{"formula": "Re5Ga", "sg": "Cmmm, No. 65", "xc": "SevenNet-l3i5 (machine-learned potential)", "VRH shear modulus G [GPa]": 45.80, "E_VRH [GPa]": 130.8, "Hill-averaged Poisson ratio": 0.428, "longitudinal sound velocity vl (polycrystalline) [km/s]": 4.451, "polycrystalline transverse sound velocity [km/s]": 1.581, "Debye temperature from elastic constants [K]": 216.3}
{"formula": "chromium disilicide", "sg": "Fddd, No. 70", "xc": "LDA", "remark": "without LO-TO splitting", "highest Γ-point phonon frequency [1/cm]": 512, "experimental value": "CrSi2 (P6422): highest zone-centre phonon = 456 cm⁻¹ (single crystal, 295 K, circularly polarised Raman)"}
{"formula": "MgTlO6Br", "sg": "P312, No. 149", "case": "on the lattice of MgTlO6I", "xc": "r²SCAN", "elastic stiffness constant C33 [GPa]": 154.1, "elastic stiffness constant C44 [GPa]": 19.35, "Hill-averaged Poisson ratio": 0.332, "longitudinal sound velocity vl (polycrystalline) [km/s]": 4.885, "polycrystalline transverse sound velocity [km/s]": 2.452, "Debye temperature from elastic constants [K]": 356.6}
{"formula": "C4H6N4O3Se2", "sg": "P-1, No. 2", "case": "at 3 GPa", "xc": "r²SCAN+rVV10", "V/N [Å^3/atom]": 9.7}
{"formula": "1T''-niobium ditelluride", "xc": "PBEsol", "density of electronic states g(E) within roughly 0.2 eV on either side of the Fermi level [states/eV per atom]": 0.413}
{"formula": "Co3Au3Sn2", "sg": "Pm, No. 6", "case": "-2% uniaxial strain along [010]", "xc": "HSE12s", "density of electronic states g(E) within roughly 0.4 eV on either side of the Fermi level [states/eV per atom]": 0.249, "largest local magnetic moment (spin contribution) [μB]": 2.005}
{"formula": "Sc4BP2", "sg": "I4/mmm", "xc": "PET-OMAD-S (machine-learned potential)", "lowest optical phonon frequency at Γ (imaginary shown as negative) [1/cm]": 102.2}
{"formula": "Ir3Co4Ag", "sg": "Cm, No. 8", "xc": "r²SCAN", "net spin moment [μ_B/atom]": 1.10}
{"formula": "TiRu5Al4", "sg": "P4/mmm, No. 123", "case": "at 2.5 GPa", "xc": "r²SCAN", "density of electronic states g(E) within roughly 0.2 eV on either side of the Fermi level [states/eV per atom]": 0.704}
{"formula": "Ti2NbSb", "sg": "Ama2, No. 40", "case": "-1.5% biaxial strain in the (001) plane", "xc": "WC", "density of electronic states g(E) within roughly 0.2 eV on either side of the Fermi level [states/eV per atom]": 1.318}
{"formula": "Hg4AgCuAl2", "sg": "R-3m", "xc": "AM05", "remark": "doubtful: it includes the strain energy of another functional's geometry", "E_f [eV atom⁻¹]": -0.05}
{"formula": "Co7Pd2", "sg": "P-62m", "xc": "r²SCAN", "E_f [eV atom⁻¹]": 0.11}